CaAuIn (Pnma): theory against experiment

Volume: calculated: PBE 24.58 Å³/atom; PET-OMAD-S (machine-learned potential) 23.25 Å³/atom; r2SCAN+rVV10 23.5 Å³/atom; r2SCAN 23.9 Å³/atom; PBEsol 23.28 Å³/atom; r2SCAN+D4 23.61 Å³/atom | lab: 23.72 Å³/atom (diffraction)